Simulation summary

## LiAg$_{2}$Cd [Fm-3m]
r2SCAN results
V/N: 17.5 Å^3/atom

## InAlSe$_{3}$ [P6$_{3}$/mmc]
r2SCAN results
remark: doubtful: it includes the strain energy of another functional's geometry
formation enthalpy: -0.71 eV/atom

## Sb$_{2}$S$_{3}$ [R-3m], under biaxial strain of +2.4% in the (0001) plane
PBE+D3(BJ) results
V/N: 24.1 Å^3/atom
observed: unstrained Sb2S3 (Pnma): volume 24.37 Å³/atom (diffraction)

## SrCaSn$_{2}$O$_{6}$ [P4/mmm]
SevenNet-0 (machine-learned potential) results
C$_{44}$: 66.60 GPa
ν (Hill average): 0.268
aggregate compressional wave velocity V$_{P}$: 6.649 km s⁻¹
aggregate shear-wave velocity V$_{S}$: 3.745 km s⁻¹
Debye temperature from elastic constants: 518.8 K

## D022 NbAl$_{3}$
PBE results
V/N: 16.0 Å^3/atom

## SnGeSiN$_{4}$ [Cm]
PBEsol results
directionally averaged hole effective mass (harmonic mean): 0.647 m_e
isotropic shear modulus μ (Hill approximation): 156.6 GPa
VRH Young's modulus: 382.3 GPa

## Ga6Al2TeSe7 [P3m1], at 2 GPa
PET-OMat-S+D3(BJ) (machine-learned potential) results
V/N: 23.8 Å^3/atom

## AgCrTe$_{2}$ [R3m]
LAK results
theoretical electronic band gap: 0.00 eV

## MoS2, sheet, +2% uniaxial strain along a shortest lattice vector, other dimensions held
GFN1-xTB (tight binding) results
energy difference ΔE with respect to the unstrained lattice: 3.165 meV/atom
uniaxial stress (tension positive): 1.589 N/m

## SrMgSe$_{2}$ [P4/mmm]
PBEsol results
average electron effective mass: 0.12 m_e

## Pb$_{2}$ZrTiO$_{6}$ [P4/mmm], at 5 GPa
CHGNet 0.3.0 (machine-learned potential) results
V/N: 13.4 Å^3/atom

## SnSi7 [R3], at 4.5 GPa
PET-OMat-S (machine-learned potential) results
V/N: 18.8 Å^3/atom

## Sn$_{2}$CGe [P3m1]
PBEsol results
remark: without LO-TO splitting
highest phonon wavenumber at q = 0 (without LO–TO splitting): 554 cm^-1

## TiWAl$_{6}$ [P4/mmm], under biaxial strain of -2.4% in the (001) plane
PET-OMAD-S (machine-learned potential) results
V/N: 14.5 Å^3/atom

## KYTi$_{2}$O$_{6}$ [P4/mmm], at 6 GPa
PBE results
remark: doubtful
average electron effective mass: 0.57 m_e

## HfNb3O8 [Immm]
PBE results
DOS within ~0.4 eV of E$_{F}$: 0.476 states/eV per atom

## TaSiAs [P4/nmm]
BLYP results
lowest zone-centre optic mode frequency (negative when imaginary): 92.11 cm^-1

## WS$_{2}$, atomically thin sheet
LDA (VWN) results
theoretical electronic band gap: 1.79 eV

## B2 FeRh [Pm-3m], -1.5% biaxial strain in the (001) plane
PBEsol results
remark: without LO-TO splitting
highest phonon wavenumber at q = 0 (without LO–TO splitting): 204 cm^-1

## Cd3Br4Cl2 [P-1], -2.4% biaxial strain in the (100) plane
rev-vdW-DF2 results
V/N: 27.1 Å^3/atom

## SrC$_{2}$ [I4/mmm], using the BaC$_{2}$ cell parameters
PET-OMAD-S (machine-learned potential) results
C$_{11}$: 59.10 GPa
C$_{12}$: -4.87 GPa
C$_{13}$: 7.79 GPa
C$_{33}$: 60.48 GPa
C$_{44}$: -6.74 GPa

## AgMo3 [R-3m]
EAM (force field) results
isotropic shear modulus μ (Hill approximation): 90.03 GPa
VRH Young's modulus: 236.3 GPa
C$_{11}$: 318.0 GPa
C$_{12}$: 155.9 GPa
C$_{44}$: 96.54 GPa
highest Γ-point phonon frequency of the simulation cell: 234.9 cm^-1

## SnAl$_{2}$ [P-3m1], using the GaAl$_{2}$ cell parameters
PBEsol results
lowest zone-centre optic mode frequency (negative when imaginary): 62.79 cm^-1

## 1T-PtS$_{2}$
rev-vdW-DF2 results
remark: without LO-TO splitting
highest phonon wavenumber at q = 0 (without LO–TO splitting): 326 cm^-1
observed: PtS2 (P-3m1): highest zone-centre phonon 343 cm⁻¹ (film, Raman)

## Na$_{2}$BiSbO$_{6}$ [R3]
PBEsol results
remark: doubtful
directionally averaged hole effective mass (harmonic mean): 4.316 m_e

## GaInAsSb [R3m]
PBE results
remark: without LO-TO splitting
highest phonon wavenumber at q = 0 (without LO–TO splitting): 228 cm^-1

## HfNbNO$_{3}$ [P2$_{1}$]
MACE-MPA-0 (machine-learned potential) results
V/N: 11.6 Å^3/atom

## D023 HfAl$_{3}$ [I4/mmm], under biaxial strain of +3% in the (110) plane
PBE results
DOS within ~0.2 eV of E$_{F}$: 0.279 states/eV per atom
energy difference ΔE with respect to the unstrained lattice: 22.99 meV/atom
mean biaxial stress (tension positive): 6.678 GPa

## Zr2CoSi2 [C2/m]
PBE results
V/N: 16.1 Å^3/atom

## CSi$_{5}$N$_{8}$ [F-43m]
LDA results
average electron effective mass: 0.51 m_e

## Hg2Nb2O7 [Fd-3m], +1% biaxial strain in the (001) plane
MACE-MPA-0 (machine-learned potential) results
remark: without LO-TO splitting
highest phonon wavenumber at q = 0 (without LO–TO splitting): 813 cm^-1

## zinc-blende GaP
PBEsol0 results
theoretical direct band gap: 2.973 eV
observed: smallest direct gap 2.89 eV (zincblende, 0 K)